Calculated properties

CdHgSeTe (space group P3m1); r2SCAN; calculated E<sub>gap</sub>: 0.00 eV
TiNb3Al2C2 (space group P-3m1), +1% biaxial strain in the (0001) plane; PBEsol; calculated E<sub>gap</sub>: 0.00 eV
orthorhombic In<sub>2</sub>GaSb<sub>3</sub> (indium gallium antimonide) (space group No. 44); r2SCAN (remark: doubtful: the gap is so narrow that the bands may be crossed or inverted); calculated E<sub>gap</sub>: 0.13 eV
Ga4TeSe2S (space group P3m1); GW (G0W0@PBEsol); calculated E<sub>gap</sub>: 1.29 eV
hexagonal indium nitride; HSE06; calculated E<sub>gap</sub>: 0.76 eV; vs experiment: band gap = 0.69 eV (wurtzite, 298 K)
orthorhombic GaAl<sub>2</sub>N<sub>3</sub> (gallium aluminum nitride) (space group No. 71), under biaxial strain of -2% in the (001) plane; PBE+D3(BJ); calculated E<sub>gap</sub>: 2.62 eV; vs experiment: GaAl2N3 (alloy, P63mc): band gap = 4.87 eV (film, optical transmittance and reflectance)
In3GaS6 (space group R3); HSE06@PBE; calculated E<sub>gap</sub>: 1.03 eV
orthorhombic potassium iodide (space group No. 63); HSE06@PBE; calculated E<sub>gap</sub>: 4.48 eV; vs experiment: KI (rocksalt, Fm-3m): band gap = 6.0 eV
tetragonal BST50 (space group No. 123), +0.5% [001] uniaxial strain; PBEsol; calculated E<sub>gap</sub>: 1.80 eV; vs experiment: Ba0.5Sr0.5TiO3 (alloy, Pm-3m): optical gap = 3.2 eV (film, spin-coated at 8000 rpm on Si(100), annealed 850 C, reflectance Tauc plot)
Pb2ZrTiO6 (space group P4/mmm), started as P4/mmm; PBEsol0 (remark: doubtful: the step to a band edge, which was taken from another method's bands, may not hold here); calculated E<sub>gap</sub>: 4.17 eV
orthorhombic Pb<sub>2</sub>HgTe<sub>3</sub> (lead mercury telluride) (space group No. 71); SCAN; calculated E<sub>gap</sub>: 0.00 eV
rutile zinc fluoride, under biaxial strain of +0.8% in the (001) plane; PBEsol; calculated E<sub>gap</sub>: 3.37 eV; vs experiment: unstrained ZnF2 (P42/mnm): band gap = 7.0 eV
TaMo (space group Cmmm), -0.8% biaxial strain in the (001) plane; PBEsol; calculated E<sub>gap</sub>: 0.00 eV
trigonal AlBN<sub>2</sub> (space group No. 156), at a pressure of 2 GPa; HSE06@PBE; calculated E<sub>gap</sub>: 5.52 eV
monoclinic Si<sub>4</sub>CSn<sub>3</sub> (space group No. 6), +3% [010] uniaxial strain; r2SCAN; calculated E<sub>gap</sub>: 0.00 eV
GeS, sheet; GLLB-SC; calculated E<sub>gap</sub>: 2.90 eV
FePSe3 (space group R-3); r2SCAN+rVV10 (remark: doubtful: so small a gap may close between the k-points); calculated E<sub>gap</sub>: 0.10 eV; vs experiment: FePSe3 (rhombohedral, R-3): optical gap = 1.3 eV
tetragonal SnSiGe<sub>2</sub> (space group No. 122), under biaxial strain of -2% in the (001) plane; HSE06@PBE; calculated E<sub>gap</sub>: 0.92 eV
trigonal HfSnS<sub>2</sub>Se<sub>2</sub> (space group No. 156); r2SCAN+rVV10; calculated E<sub>gap</sub>: 0.53 eV
monoclinic Al<sub>3</sub>As<sub>2</sub>Sb (space group No. 6); r2SCAN0; calculated E<sub>gap</sub>: 2.58 eV
tetragonal HfGeSi<sub>2</sub>O<sub>8</sub> (space group No. 119); revPBE; calculated E<sub>gap</sub>: 1.34 eV
Cd2HfZrO6 (space group P4/mmm), at 10 GPa; PBE; calculated E<sub>gap</sub>: 0.00 eV
rhombohedral silver bifluoride (space group No. 166), constrained to the NaHF<sub>2</sub> lattice; GW (G0W0@PBE); calculated E<sub>gap</sub>: 4.10 eV
NaCl-type lanthanum arsenide, -0.5% [111] uniaxial strain; WC; calculated E<sub>gap</sub>: 0.00 eV